{"formula": "half-Heusler yttrium palladium bismuthide", "case": "+3% strain along the [110] axis, no transverse cell relaxation", "xc": "DFT (PBE)", "lowest optical phonon at the zone centre (negative if imaginary) [cm⁻¹]": 110.7}
{"formula": "Ti2TaAlC2", "sg": "P63/mmc", "xc": "DFT-LDA", "density of states within about 0.4 eV of the Fermi level [states/eV per atom]": 0.349}
{"formula": "Ga4PAsSb2", "sg": "R3m", "xc": "DFT-LDA", "volume [Å³/atom]": 24.3}
{"formula": "ordered In0.5Ga0.5P0.5As0.5", "sg": "P3m1", "case": "-3% strain along the [0001] axis, no transverse cell relaxation", "xc": "DFT (PBE)", "computed band gap [eV]": 0.30}
{"formula": "BaSr2Ti3O9", "sg": "P-3m1", "case": "(11-20)-plane biaxial strain: -1%", "xc": "DFT (PBEsol)", "computed smallest direct gap [eV]": 2.028}
{"formula": "MnZnO2", "sg": "P3m1", "case": "spins alternating (10-10) planes", "xc": "PBE+U", "largest spin moment on one atom [μB]": 4.403}
{"formula": "NiCu", "sg": "Cmmm", "xc": "DFT (PBE)", "remark": "doubtful", "density of states within about 0.2 eV of the Fermi level [states/eV per atom]": 0.923}
{"formula": "InAlO3", "sg": "R3c", "case": "(0001)-plane biaxial strain: -1%", "xc": "DFT (PBEsol)", "volume [Å³/atom]": 10.1}
{"formula": "NaCuHfN2", "sg": "P-4m2", "xc": "PET-MAD-S 1.6 (machine-learned potential)", "shear modulus (Hill average) [GPa]": 27.96, "Young's modulus (Hill average) [GPa]": 74.31, "elastic constant C11 [GPa]": 162.8, "elastic constant C12 [GPa]": 100.6, "elastic constant C13 [GPa]": 24.50, "elastic constant C33 [GPa]": 90.65}
{"formula": "HfSiC2", "sg": "P3m1", "case": "-0.5% biaxial strain in the (11-20) plane", "xc": "DFT (PBE)", "strain normal to the (11-20) plane [%]": 0.351}
{"formula": "lithium nickel oxide", "sg": "C2/m", "xc": "WC", "remark": "doubtful", "density of states within about 0.2 eV of the Fermi level [states/eV per atom]": 0.237, "spin polarisation near the Fermi level [%]": 99.17}
{"formula": "ordered Sn0.25Si0.75C", "sg": "P-43m", "xc": "PET-OMat-S (machine-learned potential)", "energy of formation [eV/atom]": 0.08}
{"formula": "AgScO2", "sg": "I41/amd", "xc": "DFT-LDA", "remark": "doubtful: it includes the strain energy of another functional's geometry", "energy of formation [eV/atom]": -2.33}
{"formula": "ordered Sn0.1Si0.4Ge0.5", "sg": "I-4m2", "xc": "r2SCAN meta-GGA", "remark": "without LO-TO splitting", "top optical phonon [cm-1]": 402}
{"formula": "MoSSe", "case": "two-dimensional crystal, uniaxial ΔL/L0 = -1.5% along the in-plane direction orthogonal to a shortest lattice vector", "xc": "DFT (PBE)", "remark": "doubtful", "electron affinity [eV]": 4.35}
{"formula": "Pt10AuAlP2", "sg": "Pmmm", "case": "(001)-plane biaxial strain: +0.75%", "xc": "DFT (PBE)", "longest distance from Au to its first shell of neighbours [Å]": 2.900, "strain normal to the (001) plane [%]": -1.034}
{"formula": "SrPbSn2O6", "sg": "Amm2", "xc": "PBE+D3(BJ)", "mean electron mass [m_e]": 0.52}
{"formula": "V3Pb", "sg": "Pm-3n", "case": "same cell size and shape as V3Ge", "xc": "DFT (PBEsol)", "computed band gap [eV]": 0.00, "measured": "unstrained V3Pb (A15, Pm-3n): band gap = 0 eV (a metal, no gap)"}
{"formula": "Zr3Al", "sg": "Pm-3n", "xc": "r2SCAN meta-GGA", "density of states within about 0.2 eV of the Fermi level [states/eV per atom]": 1.083, "shear modulus (Hill average) [GPa]": 50.89, "Young's modulus (Hill average) [GPa]": 130.7, "elastic constant C11 [GPa]": 181.4, "elastic constant C12 [GPa]": 60.43, "elastic constant C44 [GPa]": 45.32, "measured": "Zr3Al (L1_2, Pm-3m): Young's modulus = 135 GPa"}
{"formula": "mercury telluride", "sg": "P3221", "case": "P = 0.5 GPa", "xc": "MS2", "volume [Å³/atom]": 29.4, "measured": "HgTe (F-43m) at ambient pressure: volume = 33.50 Å³/atom (diffraction)"}
{"formula": "LaTiAl4", "sg": "P6/mmm", "case": "+1.5% uniaxial strain along [11-20]", "xc": "rev-vdW-DF2", "volume [Å³/atom]": 20.1}
{"formula": "Li2MgIn", "sg": "Fm-3m", "xc": "DFT (PBEsol)", "volume [Å³/atom]": 18.2}
{"formula": "ordered Sn0.5Ge0.5S0.5Te0.5", "sg": "R3m", "xc": "rev-vdW-DF2", "remark": "without LO-TO splitting", "top optical phonon [cm-1]": 196}
{"formula": "TiVO4", "sg": "P-421m", "case": "+1.5% biaxial strain in the (001) plane", "xc": "DFT (PBEsol)", "volume [Å³/atom]": 10.2}